GaScSb2Te6 (No. 160) was studied in rVV10 (remark: without LO-TO splitting), where its ω_max(Γ) equals 208 1/cm.
ZrS2 (R-3m) (+1% biaxial strain in the (0001) plane, other dimensions held) was studied in HSE06+D3(BJ) (remark: without LO-TO splitting), where its ω_max(Γ) equals 364 1/cm. Experimentally, unstrained ZrS2 (1T trigonal, P-3m1) has a highest zone-centre phonon of 334 cm⁻¹ (300 K, micro-Raman spectroscopy).
Ca3NAs (No. 194) was studied in r²SCAN (remark: without LO-TO splitting), where its ω_max(Γ) equals 641 1/cm.
Within PBEsol, Sc2RbCl7 (No. 65) ((001) in-plane biaxial strain of +3%) (remark: without LO-TO splitting) is found to have an ω_max(Γ) of 274 1/cm.
Na2NiO2 (P-3m1) was studied in PBEsol (remark: without LO-TO splitting), where its ω_max(Γ) equals 440 1/cm.
Within MACE-MPA-0 (machine-learned potential), Sr2Pd3In (R-3m) (on the lattice of Ca2Pd3In) (remark: without LO-TO splitting) is found to have an ω_max(Γ) of 223 1/cm.
CaBi2ZrO6 (R-3) was studied in PBEsol (remark: without LO-TO splitting), where its ω_max(Γ) equals 649 1/cm.
Within MACE-MPA-0 (machine-learned potential), GaFe7 (No. 139) ((110) in-plane biaxial strain of +1.5%) (remark: without LO-TO splitting) is found to have an ω_max(Γ) of 251 1/cm.
Within PBEsol, Ga2Mn2YC (No. 123) (-1% strain applied along the [100] axis) (remark: without LO-TO splitting) is found to have an ω_max(Γ) of 641 1/cm.
CuCo3 (No. 139) was studied in MACE-MPA-0 (machine-learned potential) (remark: without LO-TO splitting), where its ω_max(Γ) equals 235 1/cm.
Within r²SCAN, Cu2CdGeTeSe3 (No. 8) (constrained to the MgCu2GeTeSe3 lattice) (remark: without LO-TO splitting) is found to have an ω_max(Γ) of 260 1/cm.
SnGe5 (Imm2) (+1.5% biaxial strain in the (010) plane) was studied in r²SCAN (remark: without LO-TO splitting), where its ω_max(Γ) equals 278 1/cm.
GaSiO3 (No. 162) was studied in PET-OMat-S (machine-learned potential) (remark: without LO-TO splitting), where its ω_max(Γ) equals 789 1/cm.
CdZn3Se4 (No. 38) was studied in PBEsol+D3 (remark: without LO-TO splitting), where its ω_max(Γ) equals 250 1/cm.
Within PBEsol, MoSiC2 (No. 160) (remark: without LO-TO splitting) is found to have an ω_max(Γ) of 779 1/cm.
Within MACE-MPA-0 (machine-learned potential), Mg2GeSiP4 (No. 82) (remark: without LO-TO splitting) is found to have an ω_max(Γ) of 400 1/cm.